PdV2 in No. 129
functional: HSE06 hybrid DFT
volume: 13.7 Å3/atom

HRbSbSc in No. 156
functional: WC
volume: 30.2 Å3/atom

ThCr2Si2-type Co2Si2Sr in No. 139
functional: DFT-LDA
volume: 15.6 Å3/atom

LaY2In3 in P4/mmm
functional: HSE06 hybrid DFT
volume: 27.9 Å3/atom

Mg4SnGeO8 in P3m1
functional: SCAN+rVV10
volume: 11.3 Å3/atom

BaGe2PtSn in No. 42
functional: HSE06 hybrid DFT
volume: 23.3 Å3/atom

MnNb4 in No. 87, biaxial ε_∥ = +1%, (001) plane
functional: r2SCAN meta-GGA
volume: 16.7 Å3/atom

PbHfO3 in R3c
functional: DFT-LDA
volume: 13.6 Å3/atom
lab value: PbHfO3 (Pbam): volume = 14.12 Å³/atom (diffraction)

scandium sesquitelluride in No. 15
functional: PET-OMAD-S (machine-learned potential)
volume: 28.6 Å3/atom
lab value: Sc2Te3 (Fddd): volume = 29.41 Å³/atom (298 K, diffraction)

YVO4 in P4/nbm
functional: r2SCAN meta-GGA
volume: 11.7 Å3/atom
lab value: YVO4 (I41/amd): volume = 13.28 Å³/atom (diffraction)

CoPtZnZr in No. 216
functional: DFT (PBEsol)
volume: 14.9 Å3/atom

Hg2S2Se3Zn3 in No. 160
functional: r2SCAN+rVV10
volume: 23.6 Å3/atom

Al2Ir3Sc in No. 123
functional: vdW-DF-C09
volume: 14.4 Å3/atom

Sr2AlVO6 in Fm-3m
functional: HSE06 hybrid DFT
volume: 10.9 Å3/atom

Hg4Se5Sn in No. 139
functional: HSE06 hybrid DFT
volume: 24.1 Å3/atom

AgAlZr in No. 187
functional: LAK
volume: 19.5 Å3/atom

BaN2Ti in No. 122
functional: SevenNet-0+D3(BJ) (machine-learned potential)
volume: 17.0 Å3/atom

tetragonal iron hemiboride, pressure: 8 GPa
functional: HSE06 hybrid DFT
volume: 9.1 Å3/atom
lab value: Fe2B (I4/mcm) at ambient pressure: volume = 9.24 Å³/atom (diffraction)

AsBa2In2P3Sr in No. 8
functional: DFT (PBEsol)
volume: 27.6 Å3/atom

dimagnesium silicide in No. 225, biaxial ε_∥ = -1%, (111) plane
functional: TM
volume: 20.4 Å3/atom
lab value: unstrained Mg2Si (Fm-3m): volume = 21.34 Å³/atom (diffraction)

Cd3Nb in No. 221
functional: HSE06 hybrid DFT
volume: 19.6 Å3/atom
lab value: volume = 18.72 Å³/atom (diffraction)

AgAlSiO4 in I-4
functional: PET-OMAD-S (machine-learned potential)
volume: 13.3 Å3/atom

AuBr4Tl in No. 12, biaxial ε_∥ = -0.75%, (010) plane
functional: r2SCAN+rVV10
volume: 32.1 Å3/atom

Sc2AgZn in Cmcm
functional: DFT (PBEsol)
volume: 18.7 Å3/atom

InPt2Sc in No. 225
functional: SevenNet-0 (machine-learned potential)
volume: 18.0 Å3/atom

In7P6Sb in No. 160
functional: HISS
volume: 26.4 Å3/atom

Al5Pd in No. 140
functional: DFT (PBEsol)
volume: 16.7 Å3/atom

In3Ni3Pd2 in No. 189
functional: PET-OMat-S (machine-learned potential)
volume: 16.6 Å3/atom

Bi2InOSc in No. 123
functional: r2SCAN+rVV10
volume: 23.2 Å3/atom

Be2CaN2 in No. 140
functional: mBEEF
volume: 10.7 Å3/atom
lab value: volume = 10.64 Å³/atom (diffraction)

RuB2 in Pmmn, -1% biaxial strain in the (100) plane
functional: DFT (PBEsol)
volume: 8.7 Å3/atom
lab value: unstrained RuB2 (Pmmn): volume = 8.97 Å³/atom (diffraction)

Ca2HgO3 in No. 166
functional: DFT (PBEsol)
volume: 15.7 Å3/atom